Computed values

As measured, unstrained CrSb2 (I4/mcm) has a saturation moment per atom of 0.4 μB (saturation moment). When CrSb2 (space group No. 43) ((010)-plane biaxial strain: +1.5%) is calculated with PBE, the magnetization M is 0.00 μ_B/atom.
Experiment gives Si0.5Ge0.5 (diamond-type random alloy, Fd-3m) a highest zone-centre phonon of 490 cm⁻¹ (film, 300 K, Raman scattering). When zinc-blende SiGe (space group No. 216) is calculated with r2SCAN (remark: without LO-TO splitting), the ω_max(Γ) is 413 cm⁻¹.